Formula; Symmetry; System; measured; Functional; Remark; Result
Al4PN3; No. 215; -; -; MACE-MPA-0 (machine-learned potential); -; frequency of the lowest Γ-point optical mode (negative values denote imaginary frequencies) 215.6 1/cm
CsCl-type cesium auride; No. 221; -2.4% uniaxial deformation along [001]; -; SevenNet-l3i5+D3(BJ) (machine-learned potential); -; frequency of the lowest Γ-point optical mode (negative values denote imaginary frequencies) 59.50 1/cm
Bi3CoPt2Lu3; No. 44; -; -; PET-OMat-S (machine-learned potential); -; frequency of the lowest Γ-point optical mode (negative values denote imaginary frequencies) 70.15 1/cm
rocksalt zirconium nitride; No. 225; +3% biaxial strain in (001), no Poisson relaxation; -; DFT-PBE; -; frequency of the lowest Γ-point optical mode (negative values denote imaginary frequencies) 397.7 1/cm
Al2Mg3N4; No. 15; -; -; DFT-PBEsol; -; "frequency of the lowest Γ-point optical mode (negative values denote imaginary frequencies) 151.9 1/cm; direction-averaged optical dielectric constant 4.888; n_avg (long-wavelength limit, mean over directions) 2.211"
zincblende zinc sulphide; No. 216; +0.8% uniaxial deformation along [001]; -; Stillinger-Weber (force field); -; frequency of the lowest Γ-point optical mode (negative values denote imaginary frequencies) 471.8 1/cm
PtCo2VSi2; No. 11; -; -; SevenNet-l3i5 (machine-learned potential); -; frequency of the lowest Γ-point optical mode (negative values denote imaginary frequencies) 67.37 1/cm
ScLaCO; No. 160; -; -; MACE-MPA-0 (machine-learned potential); -; frequency of the lowest Γ-point optical mode (negative values denote imaginary frequencies) 127.8 1/cm
Zn3SSeTe; No. 44; -; -; PET-OMAD-S (machine-learned potential); -; frequency of the lowest Γ-point optical mode (negative values denote imaginary frequencies) 52.87 1/cm
Ga2InAs3; No. 44; +4.5% uniaxial deformation along [001]; -; DFT-PBEsol; -; frequency of the lowest Γ-point optical mode (negative values denote imaginary frequencies) 59.43 1/cm
MoTiN2; No. 164; -; -; DFT-PBE; -; frequency of the lowest Γ-point optical mode (negative values denote imaginary frequencies) 221.3 1/cm
ZnSe (zinc selenide); No. 186; lattice parameters set to ZnS values; -; DFT-PBE; -; frequency of the lowest Γ-point optical mode (negative values denote imaginary frequencies) 27.45 1/cm
Nb4CaSrSn2O12; No. 139; -; -; MACE-MPA-0 (machine-learned potential); -; frequency of the lowest Γ-point optical mode (negative values denote imaginary frequencies) -130.0 1/cm
rhombohedral BiBa2SbO6; -; -0.8% biaxial strain parallel to (10-10); -; MACE-MPA-0 (machine-learned potential); -; frequency of the lowest Γ-point optical mode (negative values denote imaginary frequencies) 43.93 1/cm
ordered Ga0.5Al0.5N; No. 156; -; Ga0.5Al0.5N (alloy, P63mc): electronic permittivity = 4.4 (film, in the basal plane, infrared ellipsometry); DFT-PBE; -; "frequency of the lowest Γ-point optical mode (negative values denote imaginary frequencies) 182.7 1/cm; direction-averaged optical dielectric constant 5.158; n_avg (long-wavelength limit, mean over directions) 2.271; Δn (ne − no) 0.038"
LaYRh6Sn4; P6/mmm; -; -; PET-OMat-S (machine-learned potential); -; frequency of the lowest Γ-point optical mode (negative values denote imaginary frequencies) -66.94 1/cm
HgMg2STe2; No. 156; -; -; PET-MAD-S 1.6 (machine-learned potential); -; frequency of the lowest Γ-point optical mode (negative values denote imaginary frequencies) 26.70 1/cm
NiFe5; No. 187; -; -; MACE-MPA-0 (machine-learned potential); not the ground state; frequency of the lowest Γ-point optical mode (negative values denote imaginary frequencies) 41.93 1/cm
MnNi; P-6m2; -; -; MACE-MPA-0 (machine-learned potential); not the ground state; frequency of the lowest Γ-point optical mode (negative values denote imaginary frequencies) 152.3 1/cm
KLuTe2; No. 140; -; -; SevenNet-0 (machine-learned potential); -; frequency of the lowest Γ-point optical mode (negative values denote imaginary frequencies) 41.04 1/cm
ordered HgS0.5Se0.5; No. 160; -; -; DFT (LDA); -; frequency of the lowest Γ-point optical mode (negative values denote imaginary frequencies) 13.45 1/cm
ordered Si0.125Ge0.875; No. 215; +1% biaxial strain parallel to (110); -; GFN1-xTB (tight binding); -; frequency of the lowest Γ-point optical mode (negative values denote imaginary frequencies) 62.22 1/cm
GeSi2O6; No. 5; +1.5% shear, axes [010] and [100]; -; PET-OMat-S (machine-learned potential); -; frequency of the lowest Γ-point optical mode (negative values denote imaginary frequencies) 119.3 1/cm
Pb3BiRb2; No. 166; -; -; SevenNet-l3i5 (machine-learned potential); -; frequency of the lowest Γ-point optical mode (negative values denote imaginary frequencies) -50.49 1/cm
gray selenium (Se); -; +2.25% shear, axes [1-100] and [0001]; -; PBE+D3(BJ); -; frequency of the lowest Γ-point optical mode (negative values denote imaginary frequencies) 126.3 1/cm
WHfO4; No. 123; -; -; DFT-PBE; -; frequency of the lowest Γ-point optical mode (negative values denote imaginary frequencies) 50.71 1/cm
ZrHfSi3Ge; No. 8; -; -; PET-OMat-S (machine-learned potential); -; frequency of the lowest Γ-point optical mode (negative values denote imaginary frequencies) 97.69 1/cm
BaSe2; I4/mmm; -; -; DFT (LDA); -; frequency of the lowest Γ-point optical mode (negative values denote imaginary frequencies) 34.92 1/cm
TaCu3As2I2; No. 35; external pressure of 6 GPa; -; PET-MAD-S 1.6 (machine-learned potential); -; frequency of the lowest Γ-point optical mode (negative values denote imaginary frequencies) 46.63 1/cm
MoTe2 (molybdenum ditelluride); -; two-dimensional (2D) nanosheet, in-plane εxx = εyy = +4%; -; PET-OMat-S (machine-learned potential); -; frequency of the lowest Γ-point optical mode (negative values denote imaginary frequencies) 110.3 1/cm
ScInN2; I41/amd; -; -; PET-OMAD-S (machine-learned potential); -; frequency of the lowest Γ-point optical mode (negative values denote imaginary frequencies) 144.0 1/cm
VTa3O10; No. 38; -; -; PET-OMat-S (machine-learned potential); doubtful: the cell's symmetry or starting geometry may have kept it from a lower structure; frequency of the lowest Γ-point optical mode (negative values denote imaginary frequencies) -57.90 1/cm